rock-salt RbF (Fm-3m); PBE; a-axis lattice constant 5.743 angstrom; density 3.663 g cm⁻³; average nearest-neighbor distance ⟨d$_{NN}$⟩ 2.872 angstrom; shortest Rb nearest-neighbour distance 2.872 angstrom; distance from Rb to its farthest first-shell neighbor 2.872 angstrom; vs experiment: a = 5.651 Å (rock-salt), density = 3.74 g/cm³ (rock-salt)
Sn3S5Se (P3m1); PBE+D3(BJ); a-axis lattice constant 3.696 angstrom; lattice parameter c 17.51 angstrom; density 4.773 g cm⁻³; average nearest-neighbor distance ⟨d$_{NN}$⟩ 2.602 angstrom; shortest S nearest-neighbour distance 2.589 angstrom; distance from S to its farthest first-shell neighbor 2.595 angstrom
MoReS$_4$ (P$\bar{3}$m1, #164); PBE (remark: doubtful: it includes the strain energy of another functional's geometry); ΔH$_f$ -0.61 eV per atom
InAlTe$_3$ (Cm, #8); PBE+D3(BJ); volume per atom 28.8 Å³/atom
SbVSe$_4$, 2D form, on the lattice of SbNbSe4; PBE (remark: doubtful); electronic DOS in a window of about ±0.2 eV centered on the Fermi energy 0.684 states/eV per atom; largest local spin magnetic moment μ$_{spin}$ 0.982 μB
NbWO$_5$ (I4mm, #107); PBE; density 4.527 g cm⁻³; average nearest-neighbor distance ⟨d$_{NN}$⟩ 1.886 angstrom; a-axis lattice constant 5.280 angstrom; lattice parameter c 9.388 angstrom; ⟨d$_{NN}$⟩ (Nb site, 5-fold coordination) 1.944 angstrom
anatase (TiO$_2$), +3% biaxial strain in the (001) plane, other dimensions held; GW (G0W0 from PBEsol); calculated energy gap 3.44 eV; vs experiment: unstrained TiO2 (anatase, I41/amd): band gap = 3.2 eV (bulk)
Ge$_3$C (P3m1, #156), -2.4% uniaxial strain along [11-20]; PBEsol; a-axis lattice constant 3.612 angstrom; lattice parameter c 12.15 angstrom; density 5.655 g cm⁻³; average nearest-neighbor distance ⟨d$_{NN}$⟩ 2.138 angstrom; shortest C nearest-neighbour distance 1.993 angstrom; distance from C to its farthest first-shell neighbor 2.177 angstrom
Ca4Mn2O7 (Cmce); r2SCAN; largest local spin magnetic moment μ$_{spin}$ 3.520 μB
MoS$_2$, 2D form, +1.2% biaxial strain in its plane; RPBE; conduction band minimum below the vacuum level 4.41 eV
α-quartz SiO$_2$; PBEsol; a-axis lattice constant 4.958 angstrom; lattice parameter c 5.453 angstrom; density 2.578 g cm⁻³; average nearest-neighbor distance ⟨d$_{NN}$⟩ 1.621 angstrom; shortest Si nearest-neighbour distance 1.621 angstrom; distance from Si to its farthest first-shell neighbor 1.625 angstrom; vs experiment: a = 4.916, c = 5.405 Å (quartz), density = 2.66 g/cm³ (quartz, specific gravity)
Cd2PI (R3m); PBE+D3(BJ); bulk elastic modulus 30 GPa
Mg$_2$SnGeO$_6$ (R3, #146), +1.5% shear strain between [0001] and [11-20]; PBE; average nearest-neighbor distance ⟨d$_{NN}$⟩ 1.975 angstrom; shortest O nearest-neighbour distance 1.895 angstrom; distance from O to its farthest first-shell neighbor 2.284 angstrom
LaPd2Ge2 (I4/mmm), at 2 GPa; PBE; volumetric strain -1.843 %
K2V2O5F2 (C2/c); r2SCAN; net spin moment 0.00 Bohr magnetons per atom
SiGe (I$\bar{4}$m2, #119); r2SCAN; volume per atom 16.9 Å³/atom
rock salt AgF (Fm$\bar{3}$m, #225), +2.4% uniaxial strain along [001]; TPSS (remark: doubtful); electronic DOS in a window of about ±0.2 eV centered on the Fermi energy 0.178 states/eV per atom
VCoAs (Pnma, #62); PBE; largest local spin magnetic moment μ$_{spin}$ 1.110 μB
Sr3Si2P4 (C2/c); r2SCAN; first-shell ⟨d⟩ at the P site 2.277 angstrom
SnO$_2$ (P4$_2$/nmc, #137); GW (G0W0 from PBE); calculated energy gap 1.80 eV; vs experiment: SnO2 (rutile, P42/mnm): band gap = 3.8 eV (powder, UV-vis-NIR diffuse reflectance)
Nb7Co6 (R-3m), +1.5% biaxial strain in the (0001) plane; PET-OMat-S (machine-learned potential); strain energy 5.877 meV/atom; average in-plane stress (tensile positive) 4.332 GPa
ZrAlB4 (Pmmm); PET-OMat-S (machine-learned potential); volume per atom 9.5 Å³/atom
Zn6SeS2Te3 (P31m), -0.8% biaxial strain in the (0001) plane; PET-OMat-S (machine-learned potential); volume per atom 25.1 Å³/atom
zinc blende HgSe, +4.5% biaxial strain in the (001) plane; MACE-MPA-0 (machine-learned potential); lowest ω$_{opt}$(Γ) (< 0 if imaginary) 89.89 1/cm